GW (G0W0 from PBEsol) run on δ-GaSe (P63mc) finished: calculated band gap = 1.84 eV [experimental value: GaSe (P63mc): band gap = 3.5 eV (film, 1 layer, 77 K, scanning tunnelling spectroscopy)]
WC run on Mn3Co (Pm-3m), on the lattice of Mn3Ir finished: calculated band gap = 0.00 eV
evGW@r²SCAN run on trigonal Mg₃SnS₂Te₂ (P3m1), P = 6 GPa finished: calculated band gap = 1.69 eV
HSE06 run on tetragonal hafnium molybdenum nickel silicide HfMoNiSi₂ (I4̄m2), keeping the HfCoNiSi₂ lattice finished: calculated band gap = 0.00 eV
HSE06 run on beta-Be₃N₂ finished: calculated band gap = 4.65 eV [experimental value: Be3N2 (Ia-3): band gap = 3.8 eV (film, ellipsometry)]
HSE06+D3(BJ) run on O1-NiO2 (P-3m1), +1.5% uniaxial strain along [1-100] finished: calculated band gap = 2.23 eV
HSE06 run on tetragonal Nb-Cu compound NbCu₃ (P4/nmm), keeping the NbAu₃ lattice finished: calculated band gap = 0.00 eV
r²SCAN+D3(BJ) run on orthorhombic As₂S₃ (Pmn2₁) finished: calculated band gap = 2.34 eV [experimental value: As2S3 (amorphous): optical gap = 2.32 eV (300 K, liquid quenched)]
PBEsol run on monoclinic barium molybdenum oxide Ba₃MoO₆ (C2/m) finished: calculated band gap = 1.96 eV
HSE06 run on NbTa2W3 (P4/mmm) finished: calculated band gap = 0.00 eV
HISS run on cubic Sc-Cu compound ScCu₅ (F4̄3m) finished: calculated band gap = 0.00 eV
HSE06 run on rhombohedral indium aluminum nitride InAl₆N₇ (R3m), uniaxial [0001] strain of +1% finished: calculated band gap = 2.42 eV